Fe2CoNi in P3m1 | BLYP | electronic density of states near the Fermi level (within about 0.2 eV) 1.728 states/eV per atom | Fermi-surface average of v$_F$ 2.171 10⁵ m/s
hexagonal TcN in P6$_3$/mmc, No. 194 | LDA | electronic density of states near the Fermi level (within about 0.2 eV) 0.641 states/eV per atom | Fermi-surface average of v$_F$ 5.467 10⁵ m/s
Ba2Ge2O5S in Pmm2 | PBE | electronic density of states near the Fermi level (within about 0.2 eV) 0.166 states/eV per atom
cubic LaCoO3 in Pm-3m | PBEsol | electronic density of states near the Fermi level (within about 0.2 eV) 0.834 states/eV per atom | degree of spin polarisation around E$_F$ -79.08 % | maximum local spin moment 1.218 μ_B
MnFe3 in P4/mmm | rSCAN | electronic density of states near the Fermi level (within about 0.2 eV) 0.636 states/eV per atom | Fermi-surface average of v$_F$ 3.450 10⁵ m/s | degree of spin polarisation around E$_F$ 37.71 % | maximum local spin moment 2.473 μ_B
trigonal ordered In$_{0.5}$Ga$_{0.5}$Bi in P3m1, No. 156 | r2SCAN | electronic density of states near the Fermi level (within about 0.2 eV) 0.062 states/eV per atom
orthorhombic ordered Sn$_{0.5}$Ge$_{0.5}$ in Imm2, No. 44 | PBE | electronic density of states near the Fermi level (within about 0.2 eV) 0.087 states/eV per atom
L10 NiFe in P4/mmm | LDA | electronic density of states near the Fermi level (within about 0.2 eV) 0.602 states/eV per atom | Fermi-surface average of v$_F$ 4.846 10⁵ m/s | degree of spin polarisation around E$_F$ -38.13 % | maximum local spin moment 2.637 μ_B; vs lab value: NiFe (alloy, Fm-3m): ordered moment 2.6 μB (for Fe, neutron diffuse scattering)
HfTaTi2Si4 in Pmmm | r2SCAN | electronic density of states near the Fermi level (within about 0.2 eV) 0.530 states/eV per atom
cubic PbGe in F-43m, No. 216, on the lattice of PbSn | PBE | electronic density of states near the Fermi level (within about 0.2 eV) 0.317 states/eV per atom | Fermi-surface average of v$_F$ 6.799 10⁵ m/s | modulus of rigidity (Hill average) 13.11 GPa | Young's modulus (Voigt–Reuss–Hill average) 29.47 GPa | elastic constant C$_{11}$ 26.80 GPa | elastic constant C$_{12}$ 6.17 GPa
orthorhombic CuNiF$_4$ in Cmmm, No. 65, +3% uniaxial strain along [100] | PBE (remark: doubtful) | electronic density of states near the Fermi level (within about 0.2 eV) 0.632 states/eV per atom | degree of spin polarisation around E$_F$ 94.25 % | maximum local spin moment 1.567 μ_B | strain energy 5.461 meV atom⁻¹ | uniaxial stress (tension positive) 4.392 GPa
tetragonal Ir$_2$Pd in I4/mmm, No. 139, +0.8% biaxial strain in the (001) plane | SCAN | electronic density of states near the Fermi level (within about 0.2 eV) 1.085 states/eV per atom | Fermi-surface average of v$_F$ 4.469 10⁵ m/s | strain energy 2.605 meV atom⁻¹ | direction-averaged in-plane stress σ$_{ip}$ (positive for tension) 3.773 GPa